Calculated properties

compound  space group  case  functional  remark  result  expt.
Mo₃Pt₂N  P4₁32, cubic  -  DFT-r2SCAN  -  D_calc 14.29 g/cm^3; formation energy with respect to competing phases 3 meV/atom; cohesive energy per atom 5.92 eV per atom; DOS at E_F 0.22 per eV per atom  -
AlAsO4  I-4  -  DFT-r2SCAN  -  heat of formation -2.14 eV per atom  AlAsO4 (P3121): formation enthalpy = -1431.1 kJ/mol (298.15 K)
MgBe₂Se₃  Cc, monoclinic  -  DFT-r2SCAN  -  electronic contribution to the dielectric constant from r2SCAN 5.16  -
MgTaN₂  R3̄m, rhombohedral  -  DFT-r2SCAN  -  V/N 10.4 Å³/atom  -
TiGeSe  P4/nmm  -  RPA on RPBE's orbitals, for r²SCAN's lowest face  -  E_surf (RPA) 0.55 J m-2  -
ZrTi2O6  P1  -  DFT-r2SCAN  -  heat of formation -3.43 eV per atom  -
C14 ZrAl₂  -  -  DFT-r2SCAN  -  particle elongation (Gibbs–Wulff construction) 1.02; Wulff shape flatness 1; Wulff area fraction of the main facet family 26 %; Wulff-shape surface energy Σγ_hkl A_hkl/ΣA_hkl 1.77 J m-2; 5 nm particle formation energy -0.368 eV per atom; sphericity of the equilibrium crystal shape 0.98  -
Al2CS  R-3m  -  r²SCAN+rVV10  -  net spin moment 0.00 μB/atom  -
Cu₂ZnSnTe₂Se₂  C2, monoclinic  (111̄) surface plane  DFT-r2SCAN  -  surface formation energy 0.40 J m-2  -
WP₂O₇  Pa3̄, cubic  -  r²SCAN+U  -  D_calc 4.17 g/cm^3; formation energy with respect to competing phases 38 meV/atom  -
CaCu2Zn3  P6/mmm  (10-10) surface  DFT-r2SCAN  on the CaZn side of (10−10), O next to Ca and Zn, H to Zn  E_ads(dissociated H₂O, adjacent fragments, r2SCAN) -2.10 eV  -
CdSb₂O₆  P3̄1m, trigonal  -  DFT-r2SCAN  -  V/N 12.8 Å³/atom  -
Sr₂AuGe₂  C2/m, monoclinic  -  DFT-r2SCAN  -  heat of formation -0.74 eV per atom  -
SmRhH3  Cmcm  -  DFT-r2SCAN  -  bulk modulus K 108 GPa  -
Y₂PtS  Cmcm, orthorhombic  neutral S vacancy, S-rich  DFT-r2SCAN  -  formation enthalpy 4.94 eV  -
Pd₃B  Pnma, orthorhombic  (031) surface plane  RPBE  -  surface formation energy 1.09 J m-2  -
Li2BaSnS4  I-42m  -  DFT-r2SCAN  -  modulus of rigidity 21 GPa; E 53 GPa  -
Na₂ZnRhO₄  P2/c, monoclinic  -  DFT-HSE06  -  calculated minimum direct energy gap 1.71 eV; calculated band gap in the presence of spin-orbit coupling 1.69 eV; D_calc 5.36 g/cm^3; formation energy with respect to competing phases 1 meV/atom  -
NbN  Fm3̄m, cubic  no spin  DFT-r2SCAN  -  heat of formation -1.11 eV per atom  NbN (phase not stated): formation enthalpy = -237.7 kJ/mol (298 K)
Zn₈Se₇S  F4̄3m, cubic  -  derived from HSE06, and from the study of doping limits (r²SCAN, against HSE06's band edges)  -  Fermi energy range ΔE_F between the two doping limits 3.05 eV  -
Ni₆MnO₈  Cmmm, orthorhombic  -  r²SCAN+U  -  maximum magnetic moment on an individual atom 2.71 Bohr magnetons; J_s 0.24 T; energy gain of the FM state over the most stable alternative spin configuration -76 meV per magnetic atom  -
orthorhombic Bi₂SiO₅  Cmc2₁, orthorhombic  -  r²SCAN+rVV10  -  bulk modulus K 87 GPa  Bi2SiO5 (monoclinic ferroelectric, Cc): bulk modulus = 69 GPa (300 K, high-pressure synchrotron powder XRD)
Heusler ScPd2In  Fm-3m  neutral In vacancy  DFT-r2SCAN  -  change in net spin moment caused by a single vacancy 0.00 Bohr magnetons  -
Ag₂ZnSiS₄  Pc, monoclinic  -  DD-r²SCANH with spin-orbit coupling  -  calculated band-gap energy 3.40 eV  band gap = 3.28 eV (monoclinic, direct)
calcite-type GaBO₃  -  -  DFT-r2SCAN  -  heat of formation -2.34 eV per atom  -
YRhO3  Pnma  (120) surface  DFT-PBEsol  -  surface formation energy 1.99 J m-2  -
CuMg2InSe4  Pmn21  -  DFT-HSE06  -  net spin moment 0.00 μB/atom  -
LuWN3  C2/c  -  DFT-HSE06  -  calculated band-gap energy 3.14 eV  -
TiCrAs₂  P3̄m1, trigonal  (011̄1) surface plane  DFT-r2SCAN  -  surface formation energy 1.25 J m-2  -
Ba₂Mg₁₇  R3̄m, rhombohedral  -  DFT-r2SCAN  -  net spin moment 0.00 μB/atom  -
NaZr₄Te₂Se₆  C2/m, monoclinic  (001) surface plane, slab: large  the study of adsorption in BEEF-vdW (on RPBE's structures)  -  BEEF-vdW ensemble uncertainty in the N adsorption energy 0.33 eV  -
NiRu3As6P2  P2/m  -  DFT-r2SCAN  -  D_calc 7.51 g/cm^3; formation energy with respect to competing phases 38 meV/atom; cohesive energy per atom 4.38 eV per atom; DOS at E_F 0.39 per eV per atom  -